FeCo2Ga [Cmmm], +3% biaxial strain in the (001) plane by DFT (r2SCAN) → volume 11.9 Å³ per atom [experiment: unstrained FeCo2Ga (Fm-3m): volume = 11.80 Å³/atom (diffraction)]
1T-NbTe2 [P-3m1], +1.5% biaxial strain in the (0001) plane by PBE+D3(BJ) → volume 25.6 Å³ per atom [experiment: unstrained NbTe2 (C2/m): volume = 26.20 Å³/atom (diffraction)]
VTaC2 [P4/mmm] by DFT (r2SCAN) → volume 10.2 Å³ per atom
CaAgScN2 [R3m] by DFT-PBE → volume 15.5 Å³ per atom
Sr2ZrSnO6 [C2/m], -0.75% biaxial strain in the (001) plane by SevenNet-0 (machine-learned potential) → volume 14.0 Å³ per atom
CoNiCu [I4mm], -1% biaxial strain in the (100) plane by PET-OMat-S (machine-learned potential) → volume 11.0 Å³ per atom
Nb3V2N5 [I4/mmm] by PET-OMat-S (machine-learned potential) → volume 10.3 Å³ per atom
Nb by PBEsol+SOC → volume 17.7 Å³ per atom [experiment: volume = 17.98 Å³/atom (diffraction)]
ordered ZrW0.5Mo1.5N3 [P3m1], -1% biaxial strain in the (11-20) plane by DFT-PBEsol → volume 10.4 Å³ per atom
ordered Mg0.5Zn0.5O [P3m1], at 10 GPa by DFT-PBE → volume 11.4 Å³ per atom
Ta2Nb3VN6 [P3m1], +3% uniaxial strain along [1-100] by PET-MAD-S 1.6 (machine-learned potential) → volume 10.7 Å³ per atom
PdTi2GeSi2 [P4mm], at 4 GPa by DFT (r2SCAN) → volume 14.8 Å³ per atom